Task: estimate the r²SCAN result for CrWN₂ (space group Pmm2).
Answer: density 11.87 g/cm³, mean distance to the nearest neighbour 2.105 Å, lattice constant a 2.757 Å, lattice constant b 2.787 Å, lattice constant c 4.803 Å and mean distance from the Cr site to its 6 nearest neighbours 2.101 Å

Task: estimate the r²SCAN result for CGeSi₃ (space group R3m).
Answer: density 3.402 g/cm³, mean distance to the nearest neighbour 2.120 Å, lattice constant a 3.574 Å, lattice constant c 44.72 Å and mean distance from the C site to its 4 nearest neighbours 2.091 Å

Q: What does optB88-vdW give for HfZr4Se10 (space group P-3m1)?
A: The hole mass (harmonic mean over directions) is 0.500 m_e.

Task: estimate the r2SCAN+rVV10 result for TaCr₇ (space group I4/mmm).
Answer: density of states within about 0.2 eV of the Fermi level 0.559 states/eV per atom

Q: What does PBEsol+SOC give for V₆AlGa (space group Pm3̄) (cell parameters taken from V₆AlSn)?
A: The density of states within about 0.2 eV of the Fermi level is 1.815 states/eV per atom, the largest spin moment on one atom is 0.272 μB and the largest orbital moment on one atom, in size is 0.005 μB.

Q: What does LDA give for SnPbGe₂Si₈ (space group P1) (remark: doubtful: it includes the strain energy of another functional's geometry)?
A: The energy of mixing from SnGeSi4 and PbGeSi4 in the Cm structure is 0.364 meV/atom.

Q: What does PET-OMAD-S (machine-learned potential) give for FeB-type TiSi (space group Pnma) (remark: without LO-TO splitting)?
A: The highest zone-center phonon is 457 cm-1.

Task: estimate the MACE-MPA-0 (machine-learned potential) result for PdNi₂InSb (space group P3m1) (at a pressure of 5 GPa) (remark: without LO-TO splitting).
Answer: highest zone-center phonon 260 cm-1

Q: What does GLLB-SC give for BaCa2Sb2 (space group P-3m1)?
A: The computed band gap is 2.51 eV.

Q: What does MS-B86bl give for Y₃C₂ (space group P3̄m1)?
A: The volume is 21.4 Å³/atom.

Q: What does r²SCAN give for LaZnGa (space group P63/mmc)?
A: The computed band gap is 0.00 eV.

Task: estimate the GGA-PBEsol result for MgBeZn₂S₄ (space group R3m).
Answer: elastic Debye temperature 385.8 K

Task: estimate the r²SCAN result for CaBiS2Br (space group C2/m).
Answer: shortest distance from Br to its first shell of neighbours 2.868 Å and longest distance from Br to its first shell of neighbours 2.868 Å

Q: What does HSE give for TiWP₂ (space group P3̄m1)?
A: The elastic constant C13 is 160.8 GPa, the elastic constant C33 is 419.9 GPa, the elastic constant C44 is 234.4 GPa, the Poisson's ratio (Hill average) is 0.218, the longitudinal speed of sound in a polycrystal is 6.833 km/s and the transverse speed of sound in a polycrystal is 4.101 km/s.

Task: estimate the PET-OMAD-S (machine-learned potential) result for Na₄Mg₂Zn₂Sb₃As (space group Fmm2) (remark: doubtful: the cell and its end members may not have kept one structure).
Answer: energy of mixing from Na2MgZnAs2 and Na2MgZnSb2 in the P-4m2 structure 0.748 meV/atom

Q: What does PET-OMAD-S (machine-learned potential) give for wurtz-stannite Ag₂CdSiS₄?
A: The volume is 21.5 Å³/atom.

Task: estimate the r2SCAN+rVV10 result for Ge₂SeTe (space group R3m) (-1.5% strain applied along the [11̄00] axis) (remark: doubtful: the gap is so narrow that the bands may be crossed or inverted).
Answer: computed band gap 0.10 eV

In experiments on unstrained NbN (Fm-3m), the band gap is 0 eV (a metal, no gap).
Task: estimate the HSE result for delta′-niobium(III) nitride (space group P6₃/mmc) (-0.75% strain applied along the [11̄00] axis).
Answer: computed band gap 0.00 eV

Q: What does HSE give for Ti2Pd2GeSi (space group R3m)?
A: The formation energy is -0.76 eV/atom.

Q: What does vdW-DF2 give for K₂MgGeTe₄ (space group I4̄2m) (cell parameters taken from K₂MgSnTe₄) (remark: without LO-TO splitting)?
A: The highest zone-center phonon is 228 cm-1.

Task: estimate the HSE result for Sc2RhNi (space group P4/mmm) (on the lattice of Sc2RhPd).
Answer: density of states within about 0.2 eV of the Fermi level 0.402 states/eV per atom and mean Fermi velocity 6.347 10⁵ m/s

Q: What does MACE-MPA-0+D3(BJ) (machine-learned potential) give for InGa5As6 (space group P3m1)?
A: The elastic constant C44 is 26.50 GPa, the Poisson's ratio (Hill average) is 0.302, the Vickers hardness (empirical estimate) is 4.681 GPa, the longitudinal speed of sound in a polycrystal is 4.535 km/s, the transverse speed of sound in a polycrystal is 2.416 km/s and the elastic Debye temperature is 279.4 K.

Q: What does PBEsol+D3(BJ) give for InAlO₃ (space group R3m) (+0.5% strain applied along the [112̄0] axis)?
A: The energy relative to the unstrained cell is 0.166 meV/atom and the uniaxial stress, positive in tension is 0.961 GPa.

Q: What does GGA-PBEsol give for LaAuZnSb₂ (space group P3m1)?
A: The formation energy is -0.57 eV/atom.

Q: What does PBE0 give for calcium monoaluminate (CaAl₂O₄) (space group P2₁/m)?
A: The computed band gap is 7.64 eV.

Task: estimate the HSE result for BaPdGe₃ (space group I4mm) (-3% strain applied along the [110] axis).
Answer: lowest optical phonon at the zone centre (negative if imaginary) 97.35 cm⁻¹

Q: What does LDA give for InAl4P4Sb (space group R3m)?
A: The volume is 22.5 Å³/atom.

Task: estimate the r2SCAN+rVV10 result for InBiO₄ (space group Cmmm).
Answer: volume 13.2 Å³/atom

Task: estimate the r²SCAN result for HfNbInC (space group P-3m1).
Answer: volume 16.7 Å³/atom

Q: What does r2SCAN+D3(BJ)-ATM give for Al₆Si₅ (space group R3̄c) (biaxially strained by -0.8% in the (0001) plane)?
A: The energy relative to the unstrained cell is 1.330 meV/atom and the mean in-plane stress, positive in tension is -1.413 GPa.

Task: estimate the GW (G0W0 from r2SCAN) result for BaGeAs₂O₈ (space group C2/m) ((001) in-plane biaxial strain of -3%, no out-of-plane cell relaxation).
Answer: computed band gap 6.19 eV

Q: What does EAM (force field) give for Pt₃Ni₂Au (space group P4/mmm) (at a pressure of 2.5 GPa)?
A: The volume is 13.6 Å³/atom.